DFT results

We ran HSE06 on an As dopant on a Pd site (As$_\text{Pd}$) (11-fold site) in Pd$_2$Ge (P31m, #157) (1-in-18 replacement) and found that its substitutional energy is 2.12 eV.

We ran vdW-DF-C09 on the (110) face of ordered Cs$_{0.2}$Rb$_{0.8}$Br (I4/mmm, #139) (slab thickness = 3.5 Å) and found that its calculated minimum direct energy gap is 4.672 eV.

We ran PBEsol on CoIr$_5$Cu$_2$Al$_6$ (Pm, #6) and found that its mean interatomic distance between cobalt and its 12 nearest neighbouring atoms is 2.662 angstrom and its mean interatomic distance between iridium and its 12 nearest neighbouring atoms is 2.679 angstrom.

We ran PBEsol on the (11-20) face of CsRbY$_2$Se$_4$ (P-6m2, #187) (slab thickness = 6.3 Å) and found that its electron affinity is 2.48 eV.

When the (110) face of ZrTi$_2$V$_2$N$_5$ (I4/mmm, #139) (slab thickness = 8.5 Å) is calculated with PBEsol, the surface energy γ is 1.23 J/m2.

We ran r²SCAN on a Ga dopant on a Mg site (Ga$_\text{Mg}$) in MgLa$_2$SiO$_6$ (R-3, #148) (1-in-7 replacement) and found that its calculated largest energy gap near the Fermi level is 4.288 eV and its calculated energy separation between the highest filled and lowest empty states is 0.000 eV.

We ran MACE-MPA-0 (machine-learned potential) on a neutral O vacancy in Sc3AuO (I4/mcm) (30-atom cell, from the pure elements) and found that its ΔE$_f$ is 6.84 eV.

When the (001) face of Tl$_2$ReCl$_2$Br$_4$ (C2/m, #12) (slab thickness = 5.9 Å) is calculated with PBEsol (remark: not the ground state), the surface energy γ is 0.05 J/m2.

We ran TM on angelellite (Fe$_4$As$_2$O$_{11}$) (P-1, #2) (remark: not the ground state) and found that its max. atomic spin moment m$_s$ is 4.046 Bohr magnetons. Measurements on it find an ordered moment of 4.37 μB (for Fe, neutron powder diffraction).

We ran HSE06 on an As dopant on a Sn site (As$_\text{Sn}$) in RhSn$_2$ (I4/mcm, #140) (with 6.25% arsenic) and found that its density of states within about 0.4 eV of the Fermi energy is 0.316 states/eV per atom.

We ran SevenNet-0 (machine-learned potential) on S substituting for N in Ga7N3As4 (R3) (1 in 6) and found that its substitutional energy is -1.17 eV.

When Sr$_8$Te$_3$SeH$_8$ (C2/m, #12) is calculated with BEEF-vdW (remark: doubtful: it includes the strain energy of another functional's geometry), the formation energy is -1.07 eV/atom.

We ran PBEsol on a Sr dopant on a Ba site (Sr$_\text{Ba}$) (site 2 of 2) in Ba$_2$BiNbO$_6$ (C2/c, #15) (1-in-8 replacement) and found that its calculated largest energy gap near the Fermi level is 2.277 eV and its calculated energy separation between the highest filled and lowest empty states is 2.277 eV. As measured, Ba2BiNbO6 (double perovskite, R-3) has a band gap of 2.8 eV (film, 300 K, UV-vis-NIR absorption).

When Sc$_5$Ti$_3$N$_8$ (R-3m, #166) is calculated with r²SCAN, the formation energy is -2.11 eV/atom.

We ran HSE12 on the (001) face of PdTeI (P4$_2$/mmc, #131) (slab thickness = 11.2 Å) and found that its electron affinity is 5.46 eV.

When Lu substituting for In in Pd3In (Pm-3m) (1 in 8) is calculated with r2SCAN+SOC, the substitutional energy is -1.87 eV.

We ran HSE06 on a Sn dopant on an Al site (Sn$_\text{Al}$) in Al$_2$CS (P-4m2, #115) (1-in-16 replacement) (remark: doubtful: the k-mesh, or the interpolation on it, may be too coarse) and found that its calculated largest energy gap near the Fermi level is 0.970 eV.

We ran r²SCAN on a Cd dopant on a Mg site (Cd$_\text{Mg}$) in MgTiGa$_2$ (P4/mmm, #123) (1-in-8 replacement) and found that its substitutional energy is 0.44 eV.

We ran r²SCAN on a neutral Al vacancy (site 3 of 4) in Sc2GaAl5N8 (Cm) (32-atom cell, from the pure elements) (remark: doubtful) and found that its ΔE$_f$ is 9.06 eV.

We ran HISS on PdAg$_2$ (Pnma, #62) and found that its calculated band-gap energy is 0.00 eV.

When ordered Hf$_{0.75}$Ti$_{0.25}$O$_2$ (Immm, #71) is calculated with HSE06, the Voigt–Reuss–Hill shear modulus is 110.9 GPa, the aggregate Young's modulus Y (VRH) is 286.3 GPa, the formation energy referenced to the P42/mnm phases of TiO$_2$ and HfO$_2$ is 22.09 meV atom⁻¹, the isotropic Poisson ratio (VRH) is 0.291, the aggregate compressional wave velocity V$_P$ is 6.769 km s⁻¹ and the polycrystalline transverse sound velocity is 3.677 km s⁻¹.

We ran r²SCAN on Sc$_5$GeTe$_5$ (C2/m, #12) and found that its V/N is 26.6 Å^3/atom.

When the (11-20) surface of Pb2CdSn2S5 (R-3m) (4.1 Å film) is calculated with PBEsol, the calculated minimum direct energy gap is 1.709 eV.

When the (001) face of PoSe$_3$ (Im-3m, #229) (slab thickness = 11.7 Å) is calculated with PET-MAD-S 1.6 (machine-learned potential), the surface energy γ is 0.10 J/m2.

We ran TM on Cu$_4$MnSe$_4$ (I-42m, #121) (remark: doubtful: it includes the strain energy of another functional's geometry) and found that its formation energy is -0.14 eV/atom.

When a neutral F interstitial in CuGaSiO4 (I212121) (28-atom cell) is calculated with PBEsol, the total spin moment per cell is 1 Bohr magnetons and the max. atomic spin moment m$_s$ is 0.321 Bohr magnetons.

We ran r2SCAN+rVV10 on the (110) face of Co$_2$ZnSi (P4/mmm, #123) (slab thickness = 15.2 Å) and found that its density of states within about 0.2 eV of the Fermi energy is 0.601 states/eV per atom.

When P substituting for Al in rhombohedral BiAlO3 (R3c) (25% P) is calculated with r2SCAN+SOC, the calculated largest energy gap near the Fermi level is 2.348 eV and the calculated energy separation between the highest filled and lowest empty states is 2.348 eV.

We ran PBEsol on a neutral Ru vacancy (V$_\text{Ru}$) (site 4 of 4) in Ru$_6$CoCuAl$_8$ (P4/mmm, #123) (32 atoms per supercell, pure elements as reference) and found that its ΔE$_f$ is 1.15 eV.

When a neutral V-on-Ir antisite in V6IrAl (Pm-3) (32-atom cell) is calculated with r²SCAN, the mean outward NN displacement Δr around the defect is -0.009 angstrom and the displacement d$_{max}$ of the most displaced host atom is 0.017 angstrom.

When a Ga dopant on a Fe site (Ga$_\text{Fe}$) in FeIrO$_4$ (I4$_1$md, #109) (1-in-4 replacement) is calculated with r2SCAN+rVV10 (remark: doubtful: the cells may be in different spin or electronic states, so their differences needn't come from the stated change), the substitutional energy is -1.14 eV.

We ran r²SCAN on the (311) face of L12 MnNi$_3$ (Pm-3m, #221) (slab thickness = 5.3 Å) and found that its magnetization M is 1.56 Bohr magnetons per atom.